Simulation summary

tetragonal Al2CoIr (P4/mmm) was studied in MACE-MPA-0 (machine-learned potential), where its heat of formation equals -0.77 eV/atom.

Within PBEsol, orthorhombic Bi2InTe4 (Pbam) is found to have a DOS near E_F (about ±0.4 eV) of 0.360 states/eV per atom.

Within LDA, trigonal Ag2MgC2O6 (P-3) is found to have a calculated smallest valence-to-conduction band gap at the same k-point of 2.363 eV.

Within HSE06, Sr2CrTaO6 (Fm-3m) (spins ferromagnetic) is found to have a magnetization M of 0.30 μ_B/atom.

NbMoN2 (P-3m1) was studied in PET-OMat-S (machine-learned potential), where its polycrystalline shear modulus in the Voigt-Reuss-Hill approximation equals 192.6 GPa, its Hill Young's modulus E_H equals 481.1 GPa, its stiffness matrix element C11 equals 492.5 GPa, its stiffness matrix element C12 equals 202.5 GPa, its stiffness matrix element C13 equals 202.2 GPa and its stiffness matrix element C33 equals 713.9 GPa.

trigonal Sn3P2Se6 (P-3) was studied in PET-MAD-S 1.6 (machine-learned potential), where its polycrystalline shear modulus in the Voigt-Reuss-Hill approximation equals 13.40 GPa, its Hill Young's modulus E_H equals 35.59 GPa, its stiffness matrix element C11 equals 54.10 GPa, its stiffness matrix element C12 equals 34.42 GPa, its stiffness matrix element C13 equals 20.39 GPa and its stiffness matrix element C33 equals 53.59 GPa.

Within PBEsol, cubic AlTi7N2 (Fm-3m) is found to have a DOS near E_F (about ±0.2 eV) of 0.994 states/eV per atom, a polycrystalline shear modulus in the Voigt-Reuss-Hill approximation of 82.62 GPa, a Hill Young's modulus E_H of 214.0 GPa, a stiffness matrix element C11 of 284.8 GPa, a stiffness matrix element C12 of 118.4 GPa and a stiffness matrix element C44 of 82.26 GPa.

Within HSE06+BSE, trigonal AlRbSe2O8 (P-3m1) (under an applied pressure of 12 GPa) is found to have a binding energy of the lowest zero-momentum exciton of 1.410 eV and a n at 589 nm including e–h interaction of 1.754.

Within PBEsol+DMFT, La3RuSi (Pm-3m) is found to have a largest long-lived d-shell local moment in the paramagnetic state of 0.025 Bohr magnetons, a largest equal-time local magnetic moment of any d shell of 1.427 Bohr magnetons and a quasiparticle mass enhancement factor m*/m_b of 1.011.

Within PET-OMat-S (machine-learned potential), tetragonal ordered Sr2.5Ca0.5Hg2 (P4/mmm) is found to have a stiffness matrix element C44 of 14.47 GPa, a ν_H of 0.236, a longitudinal sound velocity v_l (polycrystalline) of 2.613 km/s, a polycrystalline shear wave velocity of 1.536 km/s and a θ_D^el of 154.1 K.

Within PBEsol+D3, C2H6N10O2 (P-1) is found to have a V/N of 8.3 A^3/atom. In the lab, it shows a volume of 8.77 Å³/atom (298 K, diffraction).

Within r²SCAN, SrPtSbAs (P-1) is found to have a calculated E_g of 0.00 eV.